Computed values

Sn6O [P-31m], at 2 GPa by DFT-PBEsol → change in cell volume -3.038 %
ZnPbZr2S6 [Pmm2] by DFT-PBEsol → heat of formation -1.01 eV atom⁻¹
Al3As2Sb [I-4m2], biaxial ε∥ = -2%, (001) plane by PET-OMAD-S (machine-learned potential) → strain energy per atom 5.757 meV per atom, ⟨σ∥⟩ (tension positive) -1.868 GPa
Pb2SeTe [R-3m] by DFT-PBEsol → ρ 8.414 g/cc, mean NN distance 3.096 Å, lattice parameter a 4.427 Å, unit cell dimension c 21.66 Å, average Pb-site bond length (6 nearest neighbors) 3.131 Å
NbSi5C3Ge3 [P3m1], biaxial ε∥ = +1.2%, (0001) plane by GFN1-xTB (tight binding) → volume 16.8 Å³ per atom
NbMoS4 [R3m], [1-100] axis strained uniaxially by -0.8% by GFN1-xTB (tight binding) → electronic DOS in a window of about ±0.2 eV centered on the Fermi energy 0.739 states/eV per atom, strain energy per atom 0.349 meV per atom, uniaxial stress σ (positive in tension) -0.955 GPa
Ti3NbO8 [P2/m] by PET-OMat-S (machine-learned potential) → volume 11.1 Å³ per atom
GeSi2 [P-3m1], biaxial ε∥ = +2.4%, (0001) plane by MACE-MPA-0 (machine-learned potential) → volume 22.1 Å³ per atom
NbMoN2 [P-3m1] by DFT-PBEsol → ρ 8.844 g/cc, mean NN distance 2.178 Å, lattice parameter a 2.867 Å, unit cell dimension c 5.721 Å, average Nb-site bond length (6 nearest neighbors) 2.208 Å
NaLaCo2F8 [I422] by DFT (r2SCAN) → total magnetic moment per atom 0.50 μB/atom
ordered In0.5Ga0.5As [P3m1], biaxial ε∥ = -3%, (10-10) plane by PBEsol+D3(BJ) → lowest zone-center optical phonon frequency (negative if imaginary) 29.26 cm⁻¹
L12 CuNi3 by DFT-PBE → volume 11.1 Å³ per atom
Y2InGaO6 [P-6m2] by DFT-PBEsol → θD^el 471.7 K
ordered W0.5Mo0.5S2 [Pm], biaxial ε∥ = -1%, (001) plane by PBE+D3(BJ) → lattice parameter a 5.411 Å, length of lattice vector b 3.124 Å, unit cell dimension c 6.305 Å, ρ 6.635 g/cc, mean NN distance 2.396 Å, shortest center-to-vertex distance in the S coordination polyhedron 2.393 Å
RuRhAl2 [Pm] by DFT (r2SCAN) → ρ 8.121 g/cc, mean NN distance 2.563 Å, lattice parameter a 5.155 Å, length of lattice vector b 4.210 Å, unit cell dimension c 7.290 Å, interaxial angle β in the conventional cell 90.01 °
Pb4SnSe5 [I4/mmm], biaxial ε∥ = -2%, (001) plane by DFT-PBE → strain along the (001) plane normal 0.398 %
Cs2AlGaS4 [C2], biaxial ε∥ = -2.4%, (001) plane by rev-vdW-DF2 → hole conductivity effective mass (directional harmonic mean) 1.935 mₑ, strain energy per atom 4.035 meV per atom, ⟨σ∥⟩ (tension positive) -0.930 GPa
TeMoO6 [P4/mbm] by DFT (r2SCAN) → lattice parameter a 5.212 Å, unit cell dimension c 7.558 Å, ρ 5.169 g/cc, mean NN distance 1.894 Å
HgCdSSe [P3m1] by DFT-PBEsol → ρ 6.545 g/cc, mean NN distance 2.564 Å, lattice parameter a 4.239 Å, unit cell dimension c 6.913 Å, average Cd-site bond length (4 nearest neighbors) 2.597 Å
SnCdS2 [P-6m2] by optB88-vdW → volume 31.9 Å³ per atom
HgZn4S3Se2 [Cm] by WC (remark: without LO-TO splitting) → ω_max(Γ) 342 cm⁻¹
HgPSe2 [R-3m], at 0.5 GPa by DFT-PBE → change in cell volume -0.865 %
ScGaAlInO6 [R3], [0001] axis strained uniaxially by -0.75% by DFT (LDA) → strain energy per atom 0.445 meV per atom, uniaxial stress σ (positive in tension) -1.767 GPa
Li4Au2InSn [R3m] by MACE-MPA-0 (machine-learned potential) → arithmetic mean of the Voigt and Reuss shear moduli 23.52 GPa, Young's modulus (Voigt–Reuss–Hill average) 61.81 GPa, elastic tensor component C11 101.7 GPa, elastic tensor component C12 37.35 GPa, elastic tensor component C13 26.51 GPa, elastic tensor component C33 113.9 GPa
ordered W0.75Mo0.25O3 [Pmm2], biaxial ε∥ = -1.6%, (001) plane by DFT (r2SCAN) → volume 13.8 Å³ per atom
CsCu2Br3 [Cmcm], [010] axis strained uniaxially by +0.5% by DFT-PBEsol → volume 28.2 Å³ per atom [observed: unstrained CsCu2Br3 (Cmcm): volume = 29.52 Å³/atom (diffraction)]
rock-salt PbTe [Fm-3m], -1% biaxial strain in the (001) plane by DFT-PBE → volume 34.7 Å³ per atom [observed: unstrained PbTe (Fm-3m): volume = 33.36 Å³/atom (120 K, diffraction)]
La2TiRuO6 [P4/mmm] by DFT-PBE → heat of formation -2.65 eV atom⁻¹
Hg2STe [P3m1] by DFT-PBEsol → volume 30.0 Å³ per atom
Ta4CN [P312] by DFT-PBE → electronic DOS in a window of about ±0.4 eV centered on the Fermi energy 0.321 states/eV per atom
Cu2InGaO4 [P-3m1] by r²SCAN+D3(BJ) (remark: without LO-TO splitting) → ω_max(Γ) 749 cm⁻¹
Mg2CdZn3O6 [Cm], [001] axis strained uniaxially by -1.5% by DFT-PBEsol (remark: doubtful: two programs disagree under PBEsol) → hole conductivity effective mass (directional harmonic mean) 0.777 mₑ